Simulation summary

GdBi2O4Cl in P4/mmm, No. 123, -3% (001) biaxial strain; r2SCAN meta-GGA (remark: without LO-TO splitting); maximum zone-center phonon frequency (no LO-TO splitting): 569 cm^-1
cesium hexafluorostannate in Fm-3m, No. 225; PET-MAD-S 1.6 (machine-learned potential) (remark: without LO-TO splitting); maximum zone-center phonon frequency (no LO-TO splitting): 552 cm^-1
Na2UO3 in C2/m, No. 12; DFT (PBEsol) (remark: without LO-TO splitting); maximum zone-center phonon frequency (no LO-TO splitting): 509 cm^-1
Pt2PdNi3 in P3m1; EAM (force field) (remark: without LO-TO splitting); maximum zone-center phonon frequency (no LO-TO splitting): 276 cm^-1
hafnium titanate in P-42_1m, No. 113; DFT (PBEsol) (remark: without LO-TO splitting); maximum zone-center phonon frequency (no LO-TO splitting): 801 cm^-1
ZrB12 in Fm-3m, +1.2% biaxial strain in the (111) plane; CHGNet 0.3.0 (machine-learned potential) (remark: without LO-TO splitting); maximum zone-center phonon frequency (no LO-TO splitting): 906 cm^-1 [expt.: unstrained ZrB12 (Fm-3m): highest zone-centre phonon = 1090 cm⁻¹ (single crystal, polarised Raman scattering)]
Ni2Te3 in R-3; MACE-MPA-0 (machine-learned potential) (remark: without LO-TO splitting); maximum zone-center phonon frequency (no LO-TO splitting): 183 cm^-1
C10H4Cl4N2O2 in C2/c, No. 15, P = 1.5 GPa; MACE-MPA-0+D3(BJ) (machine-learned potential) (remark: without LO-TO splitting); maximum zone-center phonon frequency (no LO-TO splitting): 3055 cm^-1
Rb2Ga2As2O in C2/m, No. 12; MACE-MPA-0 (machine-learned potential) (remark: without LO-TO splitting); maximum zone-center phonon frequency (no LO-TO splitting): 582 cm^-1
NaCd4Bi3 in P4/mmm, No. 123; DFT (PBEsol) (remark: without LO-TO splitting); maximum zone-center phonon frequency (no LO-TO splitting): 114 cm^-1
Cs2PdS2 in Cmc2_1, No. 36; PET-OMat-S (machine-learned potential) (remark: without LO-TO splitting); maximum zone-center phonon frequency (no LO-TO splitting): 299 cm^-1
TaCo6Ti5 in Cmmm, No. 65; DFT (PBEsol) (remark: without LO-TO splitting); maximum zone-center phonon frequency (no LO-TO splitting): 308 cm^-1
TiCo4Pt in F-43m, No. 216; r²SCAN+rVV10 (remark: doubtful; without LO-TO splitting); maximum zone-center phonon frequency (no LO-TO splitting): 355 cm^-1
Zr3Se2Te4 in P-3m1, No. 164; rVV10 (remark: without LO-TO splitting); maximum zone-center phonon frequency (no LO-TO splitting): 226 cm^-1
C14H22CuN4 in P-1, No. 2, P = 0.5 GPa; HSE06+D3(BJ) (remark: doubtful: the cell isn't fully relaxed; without LO-TO splitting); maximum zone-center phonon frequency (no LO-TO splitting): 3593 cm^-1
FeCoIn in I4mm; MACE-MPA-0 (machine-learned potential) (remark: without LO-TO splitting); maximum zone-center phonon frequency (no LO-TO splitting): 210 cm^-1
Pt4PdCo7 in P-1, No. 2; EAM (force field) (remark: without LO-TO splitting); maximum zone-center phonon frequency (no LO-TO splitting): 267 cm^-1
La4Ge2SSe in Cmmm, No. 65; PET-OMAD-S (machine-learned potential) (remark: without LO-TO splitting); maximum zone-center phonon frequency (no LO-TO splitting): 205 cm^-1
WV4 in I4/m, No. 87; MACE-MPA-0 (machine-learned potential) (remark: without LO-TO splitting); maximum zone-center phonon frequency (no LO-TO splitting): 259 cm^-1
ZnHfF6 in P-31c, No. 163; DFT-LDA (remark: without LO-TO splitting); maximum zone-center phonon frequency (no LO-TO splitting): 653 cm^-1
Sc2Cu2GeSiSb2 in P-4m2, No. 115; DFT (PBEsol) (remark: without LO-TO splitting); maximum zone-center phonon frequency (no LO-TO splitting): 253 cm^-1
C6H4Br2O2Se in Pc, No. 7, P = 2 GPa; rVV10 (remark: without LO-TO splitting); maximum zone-center phonon frequency (no LO-TO splitting): 3080 cm^-1
TaAg5 in P-62m, No. 189; EAM (force field) (remark: without LO-TO splitting); maximum zone-center phonon frequency (no LO-TO splitting): 168 cm^-1
La6C2SnSb in Fm-3m, No. 225; DFT (PBEsol) (remark: without LO-TO splitting); maximum zone-center phonon frequency (no LO-TO splitting): 364 cm^-1